| Formula | Symmetry | Case | Theory | Mean atomic volume [Å3/atom] | measured |
|---|---|---|---|---|---|
| LaYTl2Te4 | P2/m | - | BEEF-vdW | 38.0 | - |
| NaLi2SbBr6 | R-3 | - | HSE06 | 29.3 | - |
| Mg3Pt2Cu | #65 | - | AM05 | 15.3 | - |
| Cu3Au-type Pt3Sn | - | biaxially strained by +0.5% in the (111) plane | vdW-DF-C09 | 16.4 | unstrained Pt3Sn (Pm-3m): volume = 16.00 Å³/atom (diffraction) |
| B4PSb3 | R3m | - | r²SCAN | 16.5 | - |
| Cs2NaCdF6 | #225 | - | AM05 | 17.7 | - |
| CsK2Ac3Te6 | C2/m | - | HSE06 | 43.6 | - |
| Sr2SiF8 | C2/m | +2% uniaxial strain along [001] | r2SCANh | 14.2 | - |
| Ti3WAl4 | #12 | - | HISS | 15.6 | - |
| Pd6AgAu3In2 | #8 | - | HSE06 | 16.5 | - |
| In2SnPb | #119 | +1% [010] uniaxial strain | r2SCAN+rVV10 | 27.5 | - |
| Na2HOCl | #11 | - | GGA-PBEsol | 15.0 | - |
| Ga5Al2SbAs6 | #160 | - | MACE-MPA-0 (machine-learned potential) | 24.3 | - |
| Rb3BAs2 | #15 | pressurized to 4.5 GPa | GGA-PBEsol | 28.1 | Rb3BAs2 (C2/c) at ambient pressure: volume = 34.62 Å³/atom (diffraction) |
| ordered GaP0.6As0.4 | #44 | - | LDA | 20.7 | - |
| purple plague (gold dialuminide) | #225 | biaxially strained by +2.4% in the (001) plane | HSE06 | 18.5 | unstrained AuAl2 (Fm-3m): volume = 18.00 Å³/atom (diffraction) |